MACE-MPA-0 (machine-learned potential) gives TiNiSi in P4/nmm an atomic volume of 13.4 Å^3/atom. In the lab, TiNiSi (Pnma) shows a volume of 13.19 Å³/atom (diffraction). mBJ gives Co-site Mn in cobalt blue (CoAl<sub>2</sub>O<sub>4</sub>) (substituted fraction x = 1/4) a total spin magnetic moment of the cell of 2 μB and a maximum local spin moment of 4.462 μB. HSE06 predicts that rock-salt SrO in Fm-3m has a computed min. direct gap of 4.914 eV. Experiment gives SrO (Fm-3m) a smallest direct gap of 5.79 eV (NaCl type, single crystal, 2 K, direct gap at X point). vdW-DF-cx gives C40 tantalum digermanide (0001) (film 11.4 angstroms in thickness) a DOS within ~0.2 eV of E<sub>F</sub> of 0.627 states/eV per atom. PBEsol gives ScAlPb4Nb2O12 in Amm2 (remark: doubtful) a CBM effective mass of 0.92 m_0. PBEsol predicts that La<sub>2</sub>CoNi<sub>7</sub>Zn<sub>2</sub> in P-6m2 has a computed E<sub>g</sub> of 0.00 eV. PBE predicts that Al<sub>2</sub>CS in R3m has an a-axis length of 3.457 angstrom and a c of 18.23 angstrom. r2SCAN+D4 gives a (101) film of BaZn2As2 (about 8 Å thick (on the ordered crystal's own axes), with Bi for the outermost As) a computed E<sub>g</sub> of 0.00 eV.